Formula, Symmetry, System, Functional, Remark, Result, measured
InGa2AlP4, P-4m2, -, PBEsol, -, total (electronic + ionic) dielectric constant 12.6, -
phenacite-type Ge3N4, -, uniaxial strain ∥ [0001]: +0.8%, PBE, -, average strain perpendicular to the loading direction -0.158 %, -
Li2SbNbO6, R-3, uniaxial strain ∥ [11-20]: +2%, HSE06@PBE, -, computed electronic band gap 4.66 eV, -
ordered Sc0.8In0.2N, R-3m, -, PBE, -, computed electronic band gap 0.48 eV, -
VNbC2, P4/mmm, -, MACE-MPA-0 (machine-learned potential), -, bulk modulus B_0 306 GPa, -
TaNbS5, Pm, -, PBEsol, -, DOS near E_F (about ±0.2 eV) 0.585 states/eV per atom, -
MnPbSr2O6, P-3m1, -, rVV10+U, not the ground state, harmonic mean of the directional hole effective masses 1.834 m₀; maximum local spin moment 2.981 μB, -
SnTe, P63/mmc, hexagonal wurtzite as starting point, AM05, -, computed electronic band gap 0.43 eV, "SnTe (NaCl type, Fm-3m): band gap 0.18 eV (300 K)"
Bi3SbSe6, -, sheet, PBEsol, -, computed minimum direct energy gap 1.056 eV, -
MoS2, -, "sheet, uniaxial strain of +1.6% in the sheet plane, transverse to the shortest primitive vector, no Poisson relaxation", PBE, -, strain energy 2.739 meV atom⁻¹; uniaxial stress (tension positive) 2.008 N/m, -
AlYO3, R-3c, -, GW (G0W0 from PBE), -, computed electronic band gap 7.15 eV, -
rutile GeO2, -, -, PBE, -, enthalpy of formation -1.61 eV atom⁻¹, "formation enthalpy -580.1 kJ/mol, or -2.004 eV/atom (298.15 K)"
Pb2HfTiO6, I4mm, -, r2SCAN, -, harmonic mean of the directional hole effective masses 0.541 m₀, -
TiZrO4, P21/m, -, PBE, -, volume 11.1 Å3/atom, -
ordered Zr0.5Hf0.5S2, Pmmn, -, LDA, doubtful, mean clamped-ion dielectric constant 15.72; mean long-wavelength refractive index 3.965, -
TiPbO3, R3m, -, PBE, -, enthalpy of formation -2.32 eV atom⁻¹, "TiPbO3 (distorted CaTiO3 type, P4mm): formation enthalpy -286.5 kcal/mol (298 K)"